Simulation summary

compound & space group & method & result & experimental value \\
\hline
VNiB$_{2}$ & Pnma & r2SCAN meta-GGA & enthalpy of formation -0.56 eV atom⁻¹ & - \\
ordered Hf$_{0.5}$Zr$_{0.5}$C & P4/mmm & r2SCAN meta-GGA & calculated density 9.54 g/cm^3; E$_{compound}$ − E$_{competing}$ phases 5 meV per atom; crystal binding energy relative to isolated atoms 7.86 eV atom⁻¹; electronic DOS g(E$_{F}$) 0.12 per eV per atom & - \\
TlTaBr$_{5}$Cl$_{3}$ & P$\bar{1}$ & HSE06 hybrid DFT & theoretical minimum direct energy gap 2.65 eV; theoretical band gap in the presence of spin-orbit coupling 2.57 eV & - \\
post-perovskite CaPtO$_{3}$ & - & r2SCAN meta-GGA & calculated density 8.23 g/cm^3; E$_{compound}$ − E$_{competing}$ phases -16 meV per atom; crystal binding energy relative to isolated atoms 5.05 eV atom⁻¹ & - \\
Al$_{2}$WO$_{6}$ & R3 & r2SCAN+rVV10 & calculated density 6.07 g/cm^3; crystal binding energy relative to isolated atoms 6.46 eV atom⁻¹ & - \\
Tl$_{2}$MoO$_{4}$ & C2 & DD-r2SCANH with spin-orbit coupling & theoretical VBM–CBM gap 4.49 eV & - \\
AgSnTeI & P3m1 & r2SCAN meta-GGA & volume 34.4 A^3/atom & - \\
LiBH4 & Pnma & HSE06 hybrid DFT & theoretical VBM–CBM gap 8.18 eV & - \\
stannite-type Cu$_{2}$MnSnS$_{4}$ & - & r2SCAN+rVV10, averaged at 300 K & direction-averaged hole mass 1.29 m_e & - \\
LiMgN & Pnma & DD-r2SCANH & theoretical VBM–CBM gap 4.36 eV & LiMgN (alloy, Fm-3m): band gap = 3.2 eV (photoacoustic spectroscopy) \\
SrCdNbN$_{3}$ & Cc & r2SCAN meta-GGA & calculated density 5.45 g/cm^3; E$_{compound}$ − E$_{competing}$ phases 43 meV per atom; crystal binding energy relative to isolated atoms 4.79 eV atom⁻¹ & - \\
CaWO$_{4}$ & I4$_{1}$/a & r2SCAN+rVV10 & frequency of the highest optical mode at q = 0 neglecting LO–TO splitting 927 cm-1; dominant Raman peak position (120–400 cm⁻¹ window) 336 cm-1; dS/dΩ of the strongest Raman line within 120–400 cm⁻¹ 138.4 10⁻⁹ per cm and steradian; Raman efficiency summed over all non-longitudinal modes between 120 and 400 cm⁻¹ 358.7 10⁻⁹ per cm and steradian; integrated intensity of the strongest Raman peak between 120 and 400 cm⁻¹ relative to the whole spectrum 15 % & highest zone-centre phonon = 912 cm⁻¹ (scheelite, single crystal, Raman, Ag mode) \\